First-principles data

C8H20I4N2O2Pb (space group C2/c); r²SCAN+rVV10; average volume per atom: 12.6 Å³ per atom; vs expt.: volume 12.74 Å³/atom (100 K, diffraction)
triclinic bismuth zirconium oxide (BiZrO4) (space group P-1, #2); HSE06; calculated direct gap E_g^dir: 2.26 eV; calculated E_g^SOC: 2.26 eV; calculated smallest same-k valence-to-conduction gap with SOC: 2.26 eV